When GeHf5N8 (space group Pm) is calculated with MACE-MPA-0 (machine-learned potential), the E_f is -1.33 eV/atom.
We ran LAK on antiperovskite CdCNi3 (remark: doubtful: it includes the strain energy of another functional's geometry) and found that its E_f is 0.09 eV/atom.
When YReRh2Si2 (space group Cmmm) is calculated with PET-OMat-S (machine-learned potential), the E_f is -0.73 eV/atom.
When Ru2CoPdSi8 (space group R-3m) is calculated with PBEsol, the E_f is -0.36 eV/atom.
We ran LDA on Li3AlGa2S3Se3 (space group Cm, #8) (remark: doubtful: it includes the strain energy of another functional's geometry) and found that its E_f is -0.99 eV/atom.
We ran PBE on Sn6SiO8 (space group P63mc) and found that its E_f is -1.55 eV/atom.
When KNbO3 (space group Amm2, #38) (initial space group Amm2) is calculated with BLYP (remark: doubtful: it includes the strain energy of another functional's geometry), the E_f is -2.55 eV/atom. In experiments on it, the formation enthalpy is -2.769 eV/atom (orthorhombic perovskite, powder, 298 K, oxide melt solution calorimetry with thermochemical cycle).
We ran PBE on Li2TaNbO6 (space group R3) and found that its E_f is -2.65 eV/atom.
We ran MACE-MPA-0 (machine-learned potential) on Sr4In2PN (space group Amm2, #38) and found that its E_f is -0.60 eV/atom.
When SnNiBO4 (space group Cmce, #64) is calculated with PBE+U, the E_f is -1.93 eV/atom.
We ran r2SCAN on HfZr4N5 (space group Immm, #71) and found that its E_f is -1.99 eV/atom.
We ran PBE on ScTiN2 (space group P4mm, #99) and found that its E_f is -1.82 eV/atom.